crystal; space group; case; method; atomic volume [Å^3/atom]; measured
Fe3Co4Ni2Si3; P-3m1, No. 164; biaxially strained by +1% in the (0001) plane; MACE-MPA-0 (machine-learned potential); 11; -
ordered Ge1.5Si1.5N4; Pm, No. 6; biaxially strained by -0.75% in the (100) plane; PET-OMat-S (machine-learned potential); 12; -
SiC; P3m1, No. 156; -; MACE-MPA-0 (machine-learned potential); 11; SiC (27-layer polytype, R3m): volume 10.34 Å³/atom (diffraction)
Fe4Co2PtNi; C2/m, No. 12; biaxially strained by +1% in the (001) plane; PET-OMat-S (machine-learned potential); 12; -
Cd4HgS5; P3m1; P3m1 order with 20% unlike pairs; PBEsol; 25; -
Pt3Cd3Ga2; Pmm2; +0.8% uniaxial strain along [001]; PET-OMat-S (machine-learned potential); 19; -
Ta2O5; Cmmm, No. 65; -; CHGNet 0.3.0 (machine-learned potential); 14; Ta2O5 (Pmmm): volume 12.73 Å³/atom (diffraction)
MnFeAs; P-62m, No. 189; biaxially strained by -2% in the (0001) plane; PET-OMat-S (machine-learned potential); 13; unstrained MnFeAs (P-62m): volume 13.38 Å³/atom (diffraction)
IrCu3Al8; C222, No. 21; biaxially strained by -3% in the (010) plane; r²SCAN; 14; -
Hf2V2Si3Ge; Pm, No. 6; biaxially strained by +0.8% in the (001) plane; SevenNet-0 (machine-learned potential); 16; -
ordered Ga0.5Al0.5As; P3m1, No. 156; biaxially strained by -2.4% in the (0001) plane; PET-OMat-S (machine-learned potential); 23; -
BaCo2As2; I4/mmm, No. 139; -; PBEsol; 19; -